| Crystal | Symmetry | Case | Functional | Remark | Result | experiment |
|---|---|---|---|---|---|---|
| HfN6Ti2W3 | P3m1 | +2% isotropic strain within the (0001) plane | r²SCAN | - | computed E_gap 0.00 eV | - |
| AlAs3GaIn | P3m1 | - | GFN1-xTB (tight binding) | - | modulus of rigidity (Hill average) 18.19 GPa; Hill-averaged Young's modulus 49.61 GPa; elastic stiffness coefficient c11 93.30 GPa; elastic stiffness coefficient c12 46.17 GPa; elastic stiffness coefficient c13 42.47 GPa; elastic stiffness coefficient c33 95.83 GPa | - |
| CGa2O | P3m1 | ε_[11-20] = -0.5%, uniaxial | GGA-PBEsol | - | near-Fermi-level density of states (DOS, window half-width ≈ 0.2 eV) 0.123 states/eV per atom; ΔE vs. the undeformed cell 0.157 meV/atom; σ_uniaxial (tensile > 0) -0.823 GPa | - |
| matlockite-type BaFI | - | ε_[100] = +0.8%, uniaxial | CHGNet 0.3.0 (machine-learned potential) | - | cell volume per atom 30.7 Å³/atom | unstrained BaFI (P4/nmm): volume = 28.74 Å³/atom (diffraction) |
| HgTe | P3221 | - | CHGNet 0.3.0+D3(BJ) (machine-learned potential) | doubtful: it relaxed to a cell whose proportions differ from the given one's by over 8% | cell volume per atom 30.9 Å³/atom | HgTe (F-43m): volume = 33.50 Å³/atom (diffraction) |
| CoCu2Pt3 | P3m1 | -1.5% isotropic strain within the (11-20) plane | PET-OMat-S (machine-learned potential) | - | ΔE vs. the undeformed cell 6.720 meV/atom; direction-averaged in-plane stress σip (positive for tension) -5.250 GPa | - |
| PdSe2 | Pa-3 | under uniaxial strain of -2.4% in the [110] direction, other dimensions fixed | GGA-PBEsol | - | average distance from each atom to its closest neighbor 2.490 angstrom; shortest center-to-vertex distance in the Pd coordination polyhedron 2.528 angstrom; d_max from Pd to its first coordination shell 2.561 angstrom | - |
| Fe2PdPt | C2/m | - | GGA-PBEsol | - | D_calc 12.82 g/cm³; average distance from each atom to its closest neighbor 2.645 angstrom; lattice parameter a 8.737 angstrom; b-axis lattice constant 2.684 angstrom; lattice parameter c 4.638 angstrom; cell angle beta (conventional cell) 100.2 ° | - |
| SiTa | P63/mmc | at 1.5 gigapascals | optB88-vdW | - | near-Fermi-level density of states (DOS, window half-width ≈ 0.2 eV) 0.848 states/eV per atom | - |
| TiSiP2I2 | Pm | at 2 GPa | r2SCAN+D3(BJ) | - | lattice parameter a 6.122 angstrom; b-axis lattice constant 3.523 angstrom; lattice parameter c 6.685 angstrom; D_calc 4.512 g/cm³; average distance from each atom to its closest neighbor 2.451 angstrom; shortest center-to-vertex distance in the Ti coordination polyhedron 2.439 angstrom | - |
| Cl3GeI3InTl | R3m | -1% isotropic strain within the (0001) plane | rev-vdW-DF2 | - | out-of-plane strain normal to (0001) 0.545 % | - |
| Cd3MgO6Zn2 | P31m | ε_[11-20] = +0.5%, uniaxial | MACE-MPA-0 (machine-learned potential) | - | cell volume per atom 14.6 Å³/atom | - |
| sinoite (N2OSi2) | - | -4.5% isotropic strain within the (010) plane | PBE0@PBE | - | computed E_gap 7.96 eV | - |
| GeLi2MoO6 | R-3 | at 8 gigapascals | HSE06@PBE | - | computed E_gap 4.16 eV | - |
| Hf3Se8Te2V2 | P3m1 | ε_[1-100] = +1.5%, uniaxial | DFT-LDA | - | near-Fermi-level density of states (DOS, window half-width ≈ 0.4 eV) 0.496 states/eV per atom; spin polarisation of the electronic states near the Fermi level 56.18 %; max. atomic spin moment ms 1.423 μ_B | - |
| K2S3 | Cmc21 | +1.5% isotropic strain within the (001) plane | GGA-PBEsol | - | lowest optical phonon frequency at Γ (imaginary shown as negative) 62.57 cm⁻¹ | - |
| CsH2NaO2 | Pm | - | GGA-PBEsol | - | ΔHf -1.30 eV/atom | - |
| AlAsIn3Sb3 | Pm | ε_[010] = +1.2%, uniaxial | GGA-PBE | - | lattice parameter a 7.437 angstrom; b-axis lattice constant 4.562 angstrom; lattice parameter c 7.806 angstrom; D_calc 5.089 g/cm³; average distance from each atom to its closest neighbor 2.725 angstrom; shortest center-to-vertex distance in the As coordination polyhedron 2.632 angstrom | - |
| Ge2SiC | P3m1 | at 0.5 GPa | rev-vdW-DF2 | - | near-Fermi-level density of states (DOS, window half-width ≈ 0.2 eV) 0.422 states/eV per atom; mean Fermi speed 6.158 10⁵ m/s | - |
| Cr6Mn5O16V | P1 | - | r²SCAN | - | max. atomic spin moment ms 4.450 μ_B | - |
| Hg3Se2SnTe2 | C2/m | - | GGA-PBE | - | ΔHf -0.15 eV/atom | - |
| Ge4SSe7 | C2 | +1% biaxial strain in the (010) plane | HSE06@PBE | - | computed direct band gap 2.744 eV | - |
| C2TaTi | P4/mmm | - | LDA+SOC | - | near-Fermi-level density of states (DOS, window half-width ≈ 0.2 eV) 0.308 states/eV per atom; mean Fermi speed 6.608 10⁵ m/s | - |
| CdHgS3Zn | P3m1 | strained +4.5% in shear between [1-100] and [11-20] | GGA-PBEsol | - | ΔE vs. the undeformed cell 3.292 meV/atom; stress in shear 1.017 GPa | - |
| Heusler MnNi2Sb | Fm-3m | - | GGA-PBE | - | cell volume per atom 13.9 Å³/atom | volume = 13.50 Å³/atom (diffraction) |
| cubic perovskite PbSnO3 | Pm-3m | - | MACE-MPA-0 (machine-learned potential) | - | bulk modulus B0 148 GPa | - |
| Ge2IrNi3Si2 | Pm | - | MACE-MPA-0 (machine-learned potential) | - | modulus of rigidity (Hill average) 69.67 GPa; Hill-averaged Young's modulus 181.5 GPa; ν (Hill average) 0.302; vL (polycrystal) 5.302 km s⁻¹; polycrystalline transverse sound velocity 2.821 km s⁻¹; Debye temperature ΘD from the average sound velocity 394.1 K | - |
| CaPbSn2O6 | P4/mmm | - | GGA-PBE | - | CBM effective mass 0.23 m_0 | - |
| GaLiSb2Se5 | P3m1 | - | PBE+D3(BJ) | - | cell volume per atom 22.8 Å³/atom | - |
| CN3Ti4 | C2/m | under uniaxial strain of +1.6% in the [100] direction, other dimensions fixed | GFN1-xTB (tight binding) | - | ΔE vs. the undeformed cell 3.141 meV/atom; σ_uniaxial (tensile > 0) 6.113 GPa | - |
| TaSi4C3Ge2 | R3m | - | GFN1-xTB (tight binding) | - | near-Fermi-level density of states (DOS, window half-width ≈ 0.2 eV) 0.449 states/eV per atom | - |
| ordered Hf0.5Ti0.5O2 | C2/m | +3% isotropic strain within the (010) plane | GGA-PBE | doubtful | shortest center-to-vertex distance in the O coordination polyhedron 1.931 angstrom | - |